DFT results

ZnDyCsTe3 (space group Cmcm); DFT-PBE; a-axis length 4.435 Å; unit-cell edge length b 17.349 Å; unit-cell edge length c 11.730 Å; vs expt.: a = 4.384, b = 16.709, c = 11.619 Å (153 K, diffraction, on the paper's own axes)
Cs2CuCl4 (space group Pnma); vdW-DF-cx; a-axis length 9.722 Å; unit-cell edge length b 7.517 Å; unit-cell edge length c 12.219 Å; vs expt.: a = 9.65, b = 7.48, c = 12.26 Å (orthorhombic, single crystal, 0.3 K, Pnma setting, diffraction, on the paper's own axes)
A-type Ce2O3; vdW-DF3-opt2; a-axis length 3.818 Å; unit-cell edge length c 5.984 Å; vs expt.: a = 3.893, c = 6.069 Å
matlockite-type BiOCl; revPBE+D3; a-axis length 3.908 Å; unit-cell edge length c 7.263 Å; vs expt.: a = 3.883, c = 7.347 Å (tetragonal)
hexagonal GaPtMn; B3LYP; a-axis length 4.403 Å; unit-cell edge length c 5.775 Å; vs expt.: a = 4.334, c = 5.583 Å (single crystal, 300 K, single-crystal X-ray diffraction)
potassium red bronze (Mo3KO9); r²SCAN+U; a-axis length 14.634 Å; unit-cell edge length b 7.666 Å; unit-cell edge length c 6.409 Å; interaxial angle β 92.40 deg
LuLa3Se6 (space group Pnnm); DFT-PBEsol; a-axis length 14.527 Å; unit-cell edge length b 17.464 Å; unit-cell edge length c 4.132 Å; vs expt.: a = 14.62, b = 17.574, c = 4.154 Å (single crystal, 193 K, single-crystal X-ray diffraction, on the paper's own axes)
A15 GaMo3; optB88-vdW; a-axis length 4.966 Å; vs expt.: a = 4.943 Å (β-W type)
B2 PdLu; DFT (r2SCAN); a-axis length 3.416 Å; vs expt.: a = 3.415 Å (diffraction)
antifluorite K2Se; PBE0; a-axis length 7.701 Å; vs expt.: a = 7.692 Å (antifluorite)
Ta2Tl4S11 (space group P-1); HSE06+D3; a-axis length 7.544 Å; unit-cell edge length b 8.761 Å; unit-cell edge length c 13.163 Å; lattice angle α 73.62 deg; interaxial angle β 88.31 deg; lattice angle γ 86.22 deg
tetragonal CsO2; rVV10; a-axis length 4.346 Å; unit-cell edge length c 7.225 Å; vs expt.: a = 6.293 Å (tetragonal)
half-Heusler TiCoSb (space group F-43m); optB86b-vdW; a-axis length 5.852 Å; vs expt.: a = 5.883 Å (C1b half-Heusler, X-ray powder diffraction)
HgCr2Se4 (space group Fd-3m); PBE0; a-axis length 10.820 Å; vs expt.: a = 10.725 Å (spinel)
NaCl-type RbH; DFT (r2SCAN); a-axis length 6.005 Å; vs expt.: a = 6.05 Å (powder, 300 K)
AlB2-type NbB2 (space group P6/mmm); HSEsol; a-axis length 3.088 Å; unit-cell edge length c 3.267 Å; vs expt.: a = 3.089, c = 3.303 Å (ε, hexagonal)
sperrylite (PtAs2); MS2; a-axis length 5.957 Å; vs expt.: a = 5.93 Å (pyrite)
SrLiBO3 (space group P2_1/c); DFT-PBEsol; a-axis length 6.493 Å; unit-cell edge length b 6.656 Å; unit-cell edge length c 7.717 Å; interaxial angle β 123.20 deg; vs expt.: a = 6.476, b = 6.684 Å (diffraction, on the paper's own axes)
Cu2MgSiS4 (space group Pmn21); DFT-PBEsol; a-axis length 7.518 Å; unit-cell edge length b 6.347 Å; unit-cell edge length c 6.131 Å; vs expt.: a = 7.563, b = 6.448, c = 6.179 Å (single crystal, single-crystal X-ray diffraction, on the paper's own axes)
hcp Mg (space group P63/mmc); r²SCAN+rVV10; a-axis length 3.175 Å; unit-cell edge length c 5.147 Å; vs expt.: a = 3.2, c = 5.2 Å (hexagonal, 293 K)
cuprostibite (Cu2Sb); OFR2; a-axis length 3.967 Å; unit-cell edge length c 6.037 Å; vs expt.: a = 3.99, c = 6.09 Å (Cu2Sb type)
EuLiPSe4 (space group Ama2); B3LYP; a-axis length 9.540 Å; unit-cell edge length b 10.306 Å; unit-cell edge length c 8.592 Å; vs expt.: a = 10.559, b = 10.415, c = 6.492 Å (crystal structure refinement, on the paper's own axes)
NaCrSi2O6 (space group C2/c); r²SCAN+rVV10; a-axis length 9.554 Å; unit-cell edge length b 8.676 Å; unit-cell edge length c 5.259 Å; interaxial angle β 107.52 deg; vs expt.: a = 9.572, b = 8.709, c = 5.268 Å (single crystal, single-crystal X-ray diffraction, on the paper's own axes)
beta-FeSe (space group P4/nmm); r²SCAN+rVV10; a-axis length 3.910 Å; unit-cell edge length c 5.496 Å; vs expt.: a = 3.762 Å (tetragonal)